Simulation summary

| Compound | Symmetry | Case | Functional | Remark | Result | measured |
|---|---|---|---|---|---|---|
| GeSb2Se4 | - | freestanding sheet, -0.75% equibiaxial in-plane strain | rev-vdW-DF2 | - | average nearest-neighbor distance 2.778 angstrom; separation of the outermost nuclei along the surface normal 10.60 angstrom; minimum distance from Sb to its nearest neighbors 2.790 angstrom; maximum first-shell Sb–neighbour separation r_max 2.992 angstrom | - |
| Li2S | Fm-3m | same cell size and shape as Li2Se | PBE+D3 | - | conduction-band effective mass 0.42 m₀ | - |
| MgSiN2 | R-3m | - | DFT (PBEsol) | without LO-TO splitting | maximum zone-center phonon frequency (no LO-TO splitting) 765 cm⁻¹ | MgSiN2 (wurtzite-derived orthorhombic, Pna21): highest zone-centre phonon = 1026 cm⁻¹ (powder, Raman) |
| MnVAsSb | P3m1 | at 6 GPa | r2SCAN meta-GGA | - | theoretical band gap 0.00 eV | - |
| InAgRbCsCl6 | F-43m | - | HSE06@PBE | - | theoretical band gap 2.24 eV | - |
| Ga2TeSe | - | freestanding sheet, uniaxial ΔL/L_0 = -1% along the in-plane direction orthogonal to a shortest lattice vector | r2SCAN meta-GGA | - | theoretical band gap 1.66 eV | - |
| AlGa2P3 | Imm2 | [001], [100] shear strain component = +4.5% | DFT (PBEsol) | doubtful: it includes the strain energy of another functional's geometry | strain energy per atom 7.998 meV per atom | - |
| BiBr | C2/m | same cell size and shape as BiI | rVV10 | doubtful: the gap is so narrow that the bands may be inverted | conduction-band effective mass 0.13 m₀ | - |